Simulation summary

With HSE06+D3, we obtain for CClAs (I4mm) (at 1.5 GPa) a volume of 28.7 Å^3/atom.

With MACE-MPA-0 (machine-learned potential), we obtain for NbIr2Al6 (Fmmm) a volume of 14.7 Å^3/atom.

Calculations on triclinic CaGe₂O₅ (+3% equibiaxial strain in (010)) with rigid-ion Morse (force field) yield a volume of 12.3 Å^3/atom. As measured, unstrained CaGe2O5 (P-1) has a volume of 11.35 Å³/atom (diffraction).

With LAK, we obtain for BiMgSc (P4/nmm) a volume of 26.6 Å^3/atom.

Calculations on AgPtAu6 (I4/mmm) (+1.5% biaxial strain in the (110) plane) with PET-OMat-S (machine-learned potential) yield a volume of 17.7 Å^3/atom.

With r2SCAN+rVV10, we obtain for NbTaTe₈VW (Cm) (+4.5% equibiaxial strain in (100)) a volume of 27.7 Å^3/atom.

Calculations on Pt5Cu7 (Cm) (-1.5% biaxial strain in the (001) plane) with MEAM (force field) yield a volume of 13.2 Å^3/atom.

Calculations on neptunium(III) bromide (P6₃/m) with N12 yield a volume of 29.7 Å^3/atom. As measured, it has a volume of 29.73 Å³/atom (diffraction).

With DFT-PBEsol, we obtain for PdPt₂Sb₂ (R3̄m) (+2% uniaxial deformation along [112̄0]) a volume of 19.6 Å^3/atom.

Calculations on Cu₃Ir (C2/m) (+1% equibiaxial strain in (001)) with DFT-r2SCAN yield a volume of 12.4 Å^3/atom.

Calculations on ordered Si₀.₂Ge₀.₈ (R3̄m) with GFN1-xTB (tight binding) yield a volume of 23.8 Å^3/atom.

Calculations on CoAu7 (I4/mmm) with DFT-PBEsol yield a volume of 16.4 Å^3/atom.

With optB88-vdW, we obtain for AgCdSeF (P4/nmm) a volume of 18.2 Å^3/atom.

With DFT-HSE06, we obtain for CaMgSe₄Zn₂ (P1) a volume of 27.3 Å^3/atom.

With DFT-PBEsol, we obtain for caesium silver bismuth bromide double perovskite (+1.2% equibiaxial strain in (001)) a volume of 35.5 Å^3/atom.

Calculations on CoPtRu₅Ta₅ (Imm2) with DFT-HSE06 yield a volume of 15.1 Å^3/atom.

Calculations on Ga₂InN₂Sb (P3m1) with r2SCAN+rVV10 yield a volume of 18.3 Å^3/atom.

With DFT-PBEsol, we obtain for Co₂Mn₃Ni₇ (Pmmm) (at 4 GPa) a volume of 10.4 Å^3/atom.

Calculations on InB3N2P2 (Pm) with GFN1-xTB (tight binding) (remark: doubtful: it relaxed to a cell whose proportions differ from the given one's by over 8%) yield a volume of 14.4 Å^3/atom.

With rev-vdW-DF2, we obtain for Hf2ZrSnS8 (P1) (Cm order) a volume of 22.5 Å^3/atom.

Calculations on Cu₂NbSn₄Zr (Cm) with DFT-PBEsol yield a volume of 18.9 Å^3/atom.

With BLYP, we obtain for Ba₂BiPbS₆ (P4/mmm) a volume of 32.0 Å^3/atom.

With Stillinger-Weber (force field), we obtain for Cd₂S₅Te₃Zn₆ (P3m1) a volume of 24.2 Å^3/atom.

With PET-MAD-S 1.6 (machine-learned potential), we obtain for CPb₆Si₃ (R3m) a volume of 30.1 Å^3/atom.

With MACE-MPA-0 (machine-learned potential), we obtain for AgCu₂Ir₃ (P3m1) (+1% equibiaxial strain in (101̄0)) a volume of 14.4 Å^3/atom.

With PET-MAD-S 1.6 (machine-learned potential), we obtain for ordered Ta₀.₅Nb₀.₅Pd₃ (P6̄m2) (+2% equibiaxial strain in (112̄0)) a volume of 15.7 Å^3/atom.

Calculations on ordered Cd₀.₅Zn₀.₅Se (Pna2₁) with DFT-HSE06 yield a volume of 25.9 Å^3/atom.

With HSE06+D3(BJ), we obtain for C₂₀H₁₂N₄S₄ (C2/c) (remark: doubtful: the cell isn't fully relaxed) a volume of 11.0 Å^3/atom. Experiment gives C20H12N4S4 (C2/c) a volume of 11.37 Å³/atom (293 K, diffraction).

Calculations on C₃Hf₅TaV (P3m1) (at 1.5 GPa) with PET-OMat-S (machine-learned potential) yield a volume of 16.0 Å^3/atom.

With HSE06+D3, we obtain for Al₂GaSe₃ (C2/m) a volume of 25.5 Å^3/atom.

With DFT-r2SCAN, we obtain for YNi (P63/mmc) a volume of 20.6 Å^3/atom. Experiment gives YNi (Pnma) a volume of 20.34 Å³/atom (diffraction).

With DFT-HSE06, we obtain for plumbic oxide (I4₁/amd) a volume of 15.7 Å^3/atom. As measured, PbO2 (P42/mnm) has a volume of 13.88 Å³/atom (diffraction).